Formula	Space group	System	Theory	Remark	Theoretical least direct gap [eV]	measured
Al3Sc2Y3O12 garnet	-	-	PBE0	-	6.89	band gap 6.0 eV (garnet, 298 K)
orthorhombic SrPbO3	Pnma	on the r2SCAN structure	B3LYP	-	1.73	band gap 1.76 eV (optical)
Nb4Sr5O15	P-3c1	-	r2SCAN+D4	-	3.46	band gap 4.04 eV (powder, diffuse reflectance onset)
alpha-KHF2	I4/mcm	-	HSEsol	-	9.35	-
stibnite Sb2S3	Pnma	-	HSE06, corrected for spin-orbit coupling	-	2.01	smallest direct gap 1.72 eV (single crystal, direct, optical absorption)
InNaO2	R-3m	-	rev-vdW-DF2	-	2.07	band gap 3.9 eV (rhombohedral delafossite, powder, diffuse reflectance spectroscopy)
BaV2O6·H2O	P2_12_12_1	r²SCAN-relaxed geometry	CAM-B3LYP	-	7.96	-
Sn2Ga2S5	Pna2_1	-	r2SCANh	-	2.54	-
TeI4	I41/amd	on the r2SCAN+rVV10 structure	PBE0	-	2.91	-
monoclinic GaTlSe2	-	geometry: r2SCAN-rVV10	HLE17	-	1.84	-
3R-ZrCl2	R3m	-	PBE+D3	-	1.49	-
KAg2SbS3	P-1	on the r2SCAN structure	G₀W₀@r2SCAN	-	2.83	-
green phase CuEr2BaO5	-	-	DFT (LDA)	4f levels left out	0.61	-
Hg3AsS4Br	P63mc	on the r2SCAN structure	G₀W₀@PBE	-	2.69	-
CsSbSe2	P2_1/c	-	r2SCANh	-	2.27	-
Bi2O2Se	I4/mmm	-	B3LYP	-	2.33	-
NbBr5	P-1	-	B3LYP	it relaxed far from the starting structure	3.07	-
terbium iron garnet (Fe5Tb3O12)	-	-	DFT-HSE06	4f levels left out	3.32	-
MoNa3O4Cl	P4/nmm	r²SCAN-relaxed geometry	QSGW with the vertex	-	8.23	-
cubic Mg2Si	-	r²SCAN-relaxed geometry	LC-ωPBE	-	6.79	smallest direct gap 2.17 eV
LiF	-	-	r2SCAN+D3	-	10.55	band gap 14.0 eV (rock-salt, approximate)
Sr2ZnSn2OS6	P-421m	on the r2SCAN structure	CAM-B3LYP	-	5.90	band gap 3.52 eV
CsCl-type TlBr	Pm-3m	-	AM05	-	1.80	smallest direct gap 3.02 eV
brunogeierite (Fe2GeO4)	-	-	r2SCANh	-	1.57	optical gap 2.3 eV (spinel, single crystal, approximate, optical absorption edge)